Simulation summary

Within PBE0, Cu2GaAlO4 (space group No. 164) (+3% biaxial strain in the (0001) plane) is found to have a calculated minimum direct energy gap of 4.636 eV. In the lab, HfO2 (monoclinic, P21/c) at ambient pressure shows a smallest direct gap of 5.61 eV (powder, 300 K, diffuse reflectance). Within GW (G0W0@PBE), hafnia (HfO2) (space group No. 137) (at 9 GPa) is found to have a calculated minimum direct energy gap of 6.521 eV. In experiments on In2Te3 (F-43m), the smallest direct gap is 1.14 eV (298 K). Within HSE06@PBE, In2Te3 (space group P61) is found to have a calculated minimum direct energy gap of 1.495 eV. Within DFT (PBEsol), Y2Al3N5 (space group No. 166) is found to have a calculated minimum direct energy gap of 1.474 eV. Within HSE03, Ga3PAs2 (space group No. 156) is found to have a calculated minimum direct energy gap of 1.565 eV. SnGeSiN4 (space group Pm) (+4.5% biaxial strain in the (100) plane) was studied in PBE0@PBE, where its calculated minimum direct energy gap equals 3.185 eV. hafnium orthosilicate (HfSiO4) (space group No. 3) (-2.25% uniaxial strain along [010], other dimensions held) was studied in DFT (PBE), where its calculated minimum direct energy gap equals 4.922 eV. In the lab, SiC (3C, F-43m) shows a smallest direct gap of 6.0 eV (298 K). 4H-silicon carbide was studied in HSEsol, where its calculated minimum direct energy gap equals 4.343 eV.